When the (11-20) face of LaPdAuAg (R3m, #160) (4.6 Å thick) is calculated with DFT-r2SCAN, the mean nearest-neighbour (NN) spacing is 2.799 Å, the vertical distance between the film's topmost and bottommost nuclei is 2.690 Å and the closest atom–atom distance is 2.727 Å.
We ran DFT-HSE06 on the Na_Sr defect in Sr2Al3Sn (R-3m, #166) (sublattice concentration 1/8) and found that its density of states N(E) averaged over approximately EF ± 0.4 eV is 0.334 states/eV per atom.
We ran PBEsol+DMFT on the (001) face of CoTeO3 (Pnma, #62) (7.9 Å thick) (remark: not the ground state) and found that its maximum dynamically screened moment of a d shell in the paramagnetic state is 2.884 Bohr magnetons and its largest equal-time local magnetic moment of any d shell is 2.908 Bohr magnetons.
We ran r2SCAN+D3(BJ) on a 2D sheet of HfSnSSe3 (Pm, #6) (N = 2 layers) and found that its electron affinity χ is 6.16 eV.
We ran PET-OMAD-S+D3(BJ) (machine-learned potential) on CsBr (P6_3/mmc, #194) and found that its formation energy from the elements is -2.02 eV atom⁻¹. In the lab, CsBr (Pm-3m) shows a formation enthalpy of -405.8 kJ/mol (298.15 K, evaluated thermochemical data).
We ran DFT-PBEsol on Sr3Al11 (C2/m, #12) and found that its density of states N(E) averaged over approximately EF ± 0.4 eV is 0.384 states/eV per atom.
We ran HISS on KAuCl2 (C2/m, #12) and found that its theoretical direct band gap is 5.941 eV.
We ran DFT-r2SCAN on IrIn2 (I4/mcm, #140) and found that its density of states N(E) averaged over approximately EF ± 0.4 eV is 0.488 states/eV per atom.
When CaCoTeO5 (C2/c) is calculated with DFT-HSE06, the average volume per atom is 13.2 Å3/atom.
When ordered Mg0.25Zn0.25Hg0.5S0.25Te0.75 (Pm, #6) is calculated with DFT-HSE06, the theoretical electronic band gap is 0.68 eV.
When RbCaCl3 (P4/mbm) is calculated with PET-MAD-S 1.6 (machine-learned potential), the average volume per atom is 30.3 Å3/atom.
We ran DFT-HSE06 on the Re_Mo defect in Nb3Mo3AgAl (R3, #146) (x_Re = 8.33%) and found that its density of states N(E) averaged over approximately EF ± 0.4 eV is 0.735 states/eV per atom.
When Sn4PSe3 (I4/mmm, #139) is calculated with DFT-HSE06 (remark: doubtful: it includes the strain energy of another functional's geometry), the formation energy from the elements is -0.24 eV atom⁻¹.
We ran DFT-HSE06 on the Ge_Cu defect (site 1 of 2) in Cu3AsS4 (I-42m, #121) (sublattice concentration 1/12) and found that its substitution energy is 1.68 eV.
We ran r2SCAN+D3(BJ) on a neutral Br vacancy (site 2 of 2) in Ga2PbBr6 (R3) (36-atom cell, from the pure elements) and found that its defect formation enthalpy ΔHf is 2.97 eV.
When Sc5Ge2Te2 (Cmce, #64) is calculated with r2SCAN+SOC, the density of states N(E) averaged over approximately EF ± 0.4 eV is 0.789 states/eV per atom.
We ran DFT-r2SCAN on Ti4Nb4Ir (I4/mmm, #139) and found that its density of states N(E) averaged over approximately EF ± 0.2 eV is 1.369 states/eV per atom.
We ran DFT-r2SCAN on Y4Cu3Zn (P4/mmm, #123) and found that its average volume per atom is 21.2 Å3/atom.
We ran DFT-r2SCAN on a thin film exposing the (010) face of MgNi5 (thickness ≈ 11 Å, Au substituted for the outermost Ni) and found that its net magnetization is 0.23 μ_B/atom.
We ran DFT-r2SCAN on SrLaAgIn (F-43m, #216) and found that its a-axis length is 7.867 Å, its crystallographic density Dx is 6.129 g cm⁻³, its mean nearest-neighbour (NN) spacing is 3.406 Å and its closest atom–atom distance is 3.406 Å.
We ran DFT-HSE06 on the Pb_Ga defect (site 2 of 2) in BaGa4O7 (Pmn2_1, #31) (sublattice concentration 1/16) (remark: doubtful) and found that its theoretical width of the largest electronic gap close to EF is 1.642 eV.
We ran DFT-HSE06 on the W_Ti^{0} defect (12-fold site) in Ti4WIn3 (P4/mmm, #123) (supercell of 32 atoms) and found that its density of states N(E) averaged over approximately EF ± 0.4 eV is 0.528 states/eV per atom.
When Ga substituting for Si in Ca3Co4Si4 (I-42m) (1 in 12) is calculated with DFT-PBEsol, the density of states N(E) averaged over approximately EF ± 0.4 eV is 0.562 states/eV per atom.
We ran DFT-r2SCAN on the Si_C defect in Sc2C (P-3m1, #164) (sublattice concentration 1/9) and found that its substitution energy is 1.95 eV.